Calculated properties

When cubic Ti₂Ni (Fd-3m) (under 1.5 GPa pressure) is calculated with PET-MAD-S 1.6 (machine-learned potential), the volume per atom is 14.6 Å3/atom. Experiment gives Ti2Ni (Fd-3m) at ambient pressure a volume of 14.94 Å³/atom (diffraction).

We ran PET-MAD-S 1.6 (machine-learned potential) on zinc-blende zirconium(IV) carbide and found that its Voigt–Reuss–Hill shear modulus is 49.65 GPa, its Young's modulus (Voigt–Reuss–Hill average) is 134.3 GPa, its C11 is 194.4 GPa, its C12 is 130.2 GPa and its C44 is 66.56 GPa. In the lab, ZrC (B1, Fm-3m) shows a shear modulus of 178 GPa (300 K). In the lab, ZrC (cubic, Fm-3m) shows a Young's modulus of 410 GPa.

We ran PBE on orthorhombic FePtPdNi (Pmmm) and found that its volume per atom is 13.6 Å3/atom.

We ran PBEsol on D03 Fe₃Ga (FM spin arrangement) and found that its average DOS within approximately ±0.4 eV of the Fermi level is 0.913 states/eV per atom, its spin polarization ratio near the Fermi energy is -33.54 % and its largest single-site spin moment (m_max) is 2.438 μB. As measured, Fe3Ga (Fm-3m) has an ordered moment of 1.5 μB (for Fe, 298 K, site A).

When hexagonal WSeTe (P6₃mc) ((0001) plane strained biaxially by +1.5%) is calculated with PBE+D3(BJ) (remark: without LO-TO splitting), the highest Γ-point phonon frequency is 276 cm-1.

We ran PBE on ZrHfTi2O8 (P-1) (+2% biaxial strain in the (001) plane, other dimensions held) (remark: doubtful) and found that its CBM effective mass is 1.13 m_0.

When wurtzite CdSe (P63mc) (+1.2% biaxial strain in the (0001) plane) is calculated with PBE+D3(BJ), the calculated band gap is 0.61 eV. When unstrained CdSe (P63mc) is measured, the band gap is 1.74 eV (300 K).

When CsSn2Cl5 (I4/mcm) (+1% biaxial strain in the (001) plane) is calculated with PBE, the cell parameter a is 8.311 Å, the c is 15.45 Å, the mass per unit volume is 3.409 g/cm3, the average nearest-neighbor distance is 2.784 Å, the smallest first-neighbour distance of cesium is 3.690 Å and the distance from cesium to the furthest atom in its first coordination sphere is 3.862 Å. Experiment gives unstrained CsSn2Cl5 (I4/mcm) a = 8.153, c = 14.882 Å (diffraction).

When cubic Zn₄Se₃O (P-43m) is calculated with PBE, the mass per unit volume is 5.251 g/cm3, the average nearest-neighbor distance is 2.233 Å, the cell parameter a is 5.459 Å and the ⟨d⟩ from the Se site to its 4 NNs is 2.467 Å.

We ran PBE on 14H-SiC (P3m1) (+1% biaxial strain in the (0001) plane) and found that its volume per atom is 10.7 Å3/atom. In experiments on unstrained SiC (P3m1), the volume is 10.35 Å³/atom (diffraction).

We ran LDA on Al3Ga2N3As2 (Cm) and found that its volume per atom is 14.2 Å3/atom.

We ran r2SCAN on rhombohedral ordered Mg₀.₅Zn₀.₅O (R-3m) (-2.25% uniaxial strain parallel to [0001]) and found that its volume per atom is 9.4 Å3/atom.

When RuCoPtNi (Pmmm) is calculated with PET-OMat-S (machine-learned potential) (remark: not the ground state), the lowest optical phonon frequency at Γ (imaginary shown as negative) is 116.7 cm-1.

When tetragonal ordered Ba₀.₅Ca₀.₅F₂ (P4/mmm) ((001) plane strained biaxially by +2%) is calculated with HSE06@PBE, the calculated band gap is 8.31 eV.

We ran PBEsol on rhombohedral CdInScO₄ (R3m) and found that its CBM effective mass is 0.24 m_0.

We ran r2SCAN on tetragonal Nb₂S₅ (I4/mmm) (under 2 GPa pressure) and found that its cell parameter a is 6.465 Å, its c is 11.05 Å, its mass per unit volume is 2.489 g/cm3, its average nearest-neighbor distance is 2.303 Å and its ⟨d⟩ from the S site to its 2 NNs is 2.324 Å.

When ReNi2Si (Fm-3m) (on the lattice of MnNi2Si) is calculated with rSCAN (remark: doubtful), the largest single-site spin moment (m_max) is 0.710 μB.

When tetragonal GaSc₂InN₄ (P4/mmm) is calculated with PBEsol, the calculated band gap is 0.00 eV.

When Ga4Se3S (P-6m2) is calculated with PBE+D3(BJ), the CBM effective mass is 0.16 m_0.

We ran PET-OMat-S (machine-learned potential) on cubic lanthanum aluminum oxide (Pm-3m) (-0.8% uniaxial strain parallel to [111]) and found that its volume per atom is 11.0 Å3/atom. Experimentally, unstrained LaAlO3 (Pm-3m) has a volume of 11.08 Å³/atom (diffraction).

When tetragonal ZrS₂ (zirconium disulphide) (P4₂/nmc) is calculated with PET-OMAD-S (machine-learned potential), the volume per atom is 20.1 Å3/atom.

We ran SevenNet-l3i5 (machine-learned potential) on tetragonal ordered W₀.₇₅Mo₀.₂₅O₃ (P4/mmm) (-1% uniaxial strain parallel to [001]) and found that its volume per atom is 14.2 Å3/atom.

We ran PBE+U on rhombohedral KMn₂O₃ (R-3m) and found that its formation energy is -1.84 eV atom⁻¹.

When tetragonal ordered GaP₀.₅As₀.₅ (P-4m2) (+1% equibiaxial strain in (100), other strain components zero) is calculated with GW (G0W0 from PBE), the calculated band gap is 1.68 eV. As measured, unstrained GaP0.5As0.5 (alloy, F-43m) has a band gap of 2.0 eV (300 K).